First-principles data

With HSE06, we obtain for Cu₂Pt₃Ti [No. 65] a theoretical band gap of 0.00 eV.
With HSE06, we obtain for magnetite (Fe3O4) [Fd-3m] (-1% uniaxial strain along [110]) a theoretical band gap of 0.00 eV.
With BEEF-vdW, we obtain for AgPd₆Hf [No. 38] a theoretical band gap of 0.00 eV.
Calculations on La2Mn3ZnSn4 [P-4m2] (on the lattice of La2Mn3ZnGe4) with BEEF-vdW yield a theoretical band gap of 0.00 eV.
In experiments on Ba2ZrTiO6 (alloy, Pm-3m), the band gap is 3.3 eV (diffuse reflectance). Calculations on Ba2ZrTiO6 [P4/mmm] with LDA+U yield a theoretical band gap of 2.10 eV.
Calculations on HgCd₅S₅Se [No. 8] with PBEsol yield a theoretical band gap of 0.61 eV.
Calculations on Sn₄HfS₈Se₂ [No. 156] with GW (G0W0 from HSE06) yield a theoretical band gap of 1.70 eV.
With HSE06, we obtain for LaCsSeTe [No. 160] a theoretical band gap of 2.40 eV.